DFT results

| formula | space group | theory | remark | ΔH_f [eV per atom] | experiment |
|---|---|---|---|---|---|
| AuPd₂In | #156 | r2SCAN | - | -0.1 | - |
| YScCu2 | Fm-3m | PBEsol | - | -0.2 | - |
| GaAl₂N₂As | #119 | PBE | - | -0.5 | - |
| SnSiO₄ | #82 | r2SCAN | - | -2.2 | - |
| CaNiCl₃ | #221 | AM05 | doubtful: it includes the strain energy of another functional's geometry | -1.2 | - |
| ScNi₂ | #227 | r2SCAN | doubtful: it includes the strain energy of another functional's geometry | -0.5 | formation enthalpy -129 kJ/mol (give or take 0.024, by direct synthesis calorimetry) |
| Zr2TiB6 | R-3m | PET-OMAD-S (machine-learned potential) | - | -1.1 | - |
| Cu₃VSe₄ (copper vanadium selenide) | #217 | r2SCAN | - | -0.1 | - |
| MoSiAs | #129 | r2SCAN | - | -0.3 | - |
| ZrTaN2 | P-6m2 | PET-OMat-S (machine-learned potential) | - | -1.4 | - |
| V2TaNbC4 | P4/mmm | MACE-MPA-0 (machine-learned potential) | - | -0.5 | - |
| BaPb₃Se₄ | #221 | PBEsol | - | -0.9 | - |
| W₂IrPt | #25 | r2SCAN | - | -0.3 | - |
| SrPd | #63 | LDA | - | -0.6 | - |
| AlTiC2 | R-3m | PET-OMat-S (machine-learned potential) | - | -0.1 | - |
| Hf₃TiN₄ | #123 | r2SCAN | doubtful: it includes the strain energy of another functional's geometry | -2.0 | - |
| AgCuRu | #156 | LDA | - | 0.4 | - |
| gahnite (zinc aluminate) | - | AM05 | doubtful: it includes the strain energy of another functional's geometry | -2.6 | formation enthalpy -3.06 eV/atom (cubic) |
| WRuN | #129 | PET-OMat-S (machine-learned potential) | - | -0.1 | - |
| HfZrMo₂N₄ | #123 | TPSS | - | -1.0 | - |
| NbTaW₂ | #35 | r2SCAN | - | 0.0 | - |
| Sc₂InN₃ | #164 | PBE | - | -1.2 | - |
| LuBS₃ | #167 | LDA | - | -1.2 | - |
| TiAgAl₂ | #119 | PBE | - | -0.2 | - |